Calculations on Pb$_2$CoTeO$_6$ (space group No. 148) (+2.4% uniaxial strain along [0001]) with DFT-HSE06 yield a magnetization M of 0.30 Bohr magnetons per atom.
With mBEEF, we obtain for V$_2$NbSe$_4$Te$_2$ (space group No. 187) a magnetization M of 0.33 Bohr magnetons per atom.
Calculations on WCu7 (space group Fm-3m) (on the lattice of WRh7) with DFT-PBEsol (remark: doubtful) yield a magnetization M of 0.00 Bohr magnetons per atom.
With r2SCAN-L, we obtain for Ba$_3$Fe$_2$PbO$_9$ (space group No. 164) a magnetization M of 0.53 Bohr magnetons per atom.
Calculations on VFeCoGa (space group F-43m) (+1.6% uniaxial strain along [001]) with WC yield a magnetization M of 0.24 Bohr magnetons per atom.
Calculations on CrCl3 (space group Pm-3m) with LDA+SOC yield a magnetization M of 0.76 Bohr magnetons per atom. Experimentally, CrCl3 (R-3) has a saturation moment per atom of 0.72 μB (in a saturating field, magnetometry).
With DFT-PBEsol, we obtain for U$_2$Cu$_4$Bi$_5$ (space group No. 139) (remark: not the ground state) a magnetization M of 0.41 Bohr magnetons per atom.
Calculations on Heusler MnPd$_2$Sn with optB86b-vdW+SOC yield a magnetization M of 1.03 Bohr magnetons per atom. When MnPd2Sn (Fm-3m) is measured, the saturation moment per atom is 1.06 μB (L21, spontaneous magnetisation at 4.2 or 5 K).
With PBEsol+SOC, we obtain for La$_4$VP$_2$Se (space group No. 10) (remark: not the ground state) a magnetization M of 0.48 Bohr magnetons per atom.
Calculations on CoNi2Ga (space group P4/mmm) (-3% biaxial strain in the (001) plane, other dimensions held) with AM05 yield a magnetization M of 0.43 Bohr magnetons per atom.
With DFT-HSE06, we obtain for ReAu$_3$Cu (space group No. 15) (-1% biaxial strain in the (100) plane) a magnetization M of 0.52 Bohr magnetons per atom.
Calculations on Mn2Au3 (space group I4/mmm) with DFT-r2SCAN yield a magnetization M of 1.72 Bohr magnetons per atom.
Calculations on HfTiVS$_6$ (space group No. 156) (on the lattice of HfTiVSe6) with DFT (LDA) yield a magnetization M of 0.11 Bohr magnetons per atom.
Calculations on FeB (space group No. 63) (+1% uniaxial strain along [010]) with TPSS yield a magnetization M of 0.74 Bohr magnetons per atom. Measurements on FeB (Pnma) find a net moment of 0.55 μB/atom (from magnetic isotherms, on a polycrystal).
With DFT-PBEsol, we obtain for CoRhAl$_5$ (space group No. 160) a magnetization M of 0.07 Bohr magnetons per atom.
Calculations on CrB$_2$ (space group No. 65) (spins parallel) with DFT-PBEsol yield a magnetization M of 0.25 Bohr magnetons per atom.